Calculated properties

cubic double perovskite Pb<sub>2</sub>ScTaO<sub>6</sub> by DD-RSH-CAM => computed band gap 4.65 eV
rhombohedral H<sub>4</sub>GeNCl<sub>3</sub> [R3], keeping the H<sub>4</sub>SnNCl<sub>3</sub> lattice by r2SCAN+rVV10 => bulk elastic modulus 6 GPa
rhombohedral Eu<sub>3</sub>SnZnTe<sub>5</sub> [R3m], biaxially strained by +1.5% in the (0001) plane by PBEsol => net magnetization 2.10 μB/atom
rhombohedral Sr<sub>2</sub>SbTaO<sub>6</sub> [R-3], external pressure of 6 GPa by PET-OMAD-S (machine-learned potential) => lowest zone-centre optic mode frequency (negative when imaginary) -41.03 1/cm
tetragonal Ta<sub>3</sub>Cr<sub>2</sub> [I4/mmm], biaxially strained by +3.6% in the (001) plane by PET-OMat-S (machine-learned potential) => cell volume per atom 16.2 Å^3/atom
monoclinic Ca<sub>2</sub>CuGe<sub>2</sub> [C2/m], +1% [100] uniaxial strain, lateral dimensions fixed by PBEsol => N(E) within ~0.2 eV of E<sub>F</sub> 0.321 states/eV per atom, elastic strain energy 0.555 meV per atom, axial stress under uniaxial loading (tensile positive) 1.074 GPa
tetragonal Na<sub>2</sub>SiMoN<sub>4</sub> [I-4] by PBEsol+DMFT => largest screened d-shell local moment in the paramagnetic phase 0.000 μB, largest instantaneous d-shell moment m<sub>inst</sub> 1.651 μB
monoclinic Zn<sub>2</sub>CdPb<sub>4</sub>STe<sub>6</sub> [Cm] by PET-MAD-S 1.6 (machine-learned potential) => lowest zone-centre optic mode frequency (negative when imaginary) 26.10 1/cm
orthorhombic ordered Mg<sub>0.75</sub>Cd<sub>0.25</sub>F<sub>2</sub> [Cmmm], biaxially strained by +1.5% in the (100) plane by PBEsol (remark: without LO-TO splitting) => highest optical phonon frequency at Γ 489 1/cm
trigonal Ti<sub>2</sub>ZrSe<sub>2</sub>Te<sub>4</sub> [P3m1], biaxially strained by +1.6% in the (0001) plane by MS-B86bl => N(E) within ~0.2 eV of E<sub>F</sub> 0.541 states/eV per atom
hexagonal Fe<sub>3</sub>Sn [P6<sub>3</sub>/mmc] by HSE06 (remark: doubtful) => cell volume per atom 14.8 Å^3/atom; vs experimental value: volume 13.98 Å³/atom (diffraction)
orthorhombic SrPdIrAl<sub>5</sub> [Imm2] by PBEsol => lowest zone-centre optic mode frequency (negative when imaginary) 85.55 1/cm